Computed values

formula  symmetry  case  method  remark  result  experiment
B2NP  P-6m2, No. 187  -  BLYP+D3(BJ)  -  computed lowest direct bandgap 0.544 eV  -
RbLuSbI  R3m  at 4 GPa  revPBE  -  computed lowest direct bandgap 1.565 eV  -
ScSn3Si4  Pm-3m  -1.5% biaxial strain in the (001) plane  PBE  -  density of states N(E) averaged over approximately EF ± 0.2 eV 0.598 states/eV per atom; ΔE vs. the undeformed cell 5.556 meV per atom; mean in-plane stress (negative in compression) -2.696 GPa  -
PbFCl-type ClFSr  -  -  r2SCAN  -  cell volume per atom 19.8 A^3/atom  volume 19.74 Å³/atom (diffraction)
Ga3SeTe2  -  2D slab, +1.5% equibiaxial in-plane strain  LDA  doubtful  electron affinity 3.93 eV  -
CaF4Mn  I4/mcm, No. 140  -  HSE06  -  computed band gap Eg 5.12 eV  -
Mg5O6Zn  C2/m, No. 12  biaxial ε∥ = +2%, (001) plane  PET-MAD-S 1.6 (machine-learned potential)  -  ΔE vs. the undeformed cell 7.740 meV per atom; mean in-plane stress (negative in compression) 6.368 GPa  -
ordered GeSe0.25Te0.75  C2/m, No. 12  at a pressure of 8 GPa  PET-MAD-S 1.6 (machine-learned potential)  -  cell volume per atom 22.7 A^3/atom  -
PtS2  -  sheet, on the lattice of PtSe2  HSE06  -  electron affinity 4.72 eV  -
LaLuTe6  -  2D slab, -2.4% equibiaxial in-plane strain  PBE  -  work function 4.96 eV  -
BeHg3Mg3Se7  R3m, No. 160  cell parameters taken from BeMg3Hg3S7  LDA  -  average electron effective mass 0.07 mₑ  -
Al2Ru3Ti  P-3m1, No. 164  -  PBE  -  E_f -0.73 eV/atom  -
BiLaO6Ti2  R32, No. 155  biaxial ε∥ = +1.6%, (0001) plane  r2SCAN  -  density of states N(E) averaged over approximately EF ± 0.2 eV 0.338 states/eV per atom  -
InN3ScY  Cm, No. 8  [001]–[010] shear strain: +1.5%  PBEsol  -  average electron effective mass 0.36 mₑ  -
AsBGa2N4  Pm, No. 6  -  PBE  -  hole conductivity effective mass (directional harmonic mean) 0.886 mₑ  -
SnGe3O8  C2/m  -1% uniaxial strain along [001]  LDA  -  lattice constant a 8.943 angstrom; lattice parameter b 5.924 angstrom; c 4.440 angstrom; ρ 6.560 g/cm3; average nearest-neighbour interatomic distance 1.895 angstrom; minimum first-shell distance around Sn 2.011 angstrom  -
Cd4SSeTe2  P3m1, No. 156  -  PBE  doubtful: the gap is so narrow that the bands may be crossed or inverted  computed band gap Eg 0.07 eV  -
GeIn2Te4  R-3m  -  PBEsol  -  cell volume per atom 28.1 A^3/atom  -
GePdO2  P4/mmm  -  PBE  -  E_f -0.34 eV/atom  -
niobium monophosphide (NbP)  I41md, No. 109  -  PBEsol  without LO-TO splitting  highest optical phonon frequency at Γ 391 cm^-1  highest zone-centre phonon 391 cm⁻¹ (single crystal, Raman at room temperature)
ordered Hf0.5Ti0.5O2  P21212, No. 18  [100]–[010] shear strain: +1.5%  PBEsol  -  average nearest-neighbour interatomic distance 1.951 angstrom; minimum first-shell distance around O 1.888 angstrom; longest O bond length in the first coordination shell 2.170 angstrom  -
HfMo2N4W  P2/m, No. 10  at a pressure of 4 GPa  SCAN  -  density of states N(E) averaged over approximately EF ± 0.2 eV 0.427 states/eV per atom  -
Al2CNZr4  P-3m1, No. 164  biaxial ε∥ = +1.2%, (0001) plane  PET-OMAD-S (machine-learned potential)  -  cell volume per atom 16.7 A^3/atom  -
C2Pb3Sn  P-3m1, No. 164  -  PET-OMat-S (machine-learned potential)  doubtful: it relaxed to a cell whose proportions differ from the given one's by over 8%; without LO-TO splitting  highest optical phonon frequency at Γ 1550 cm^-1  -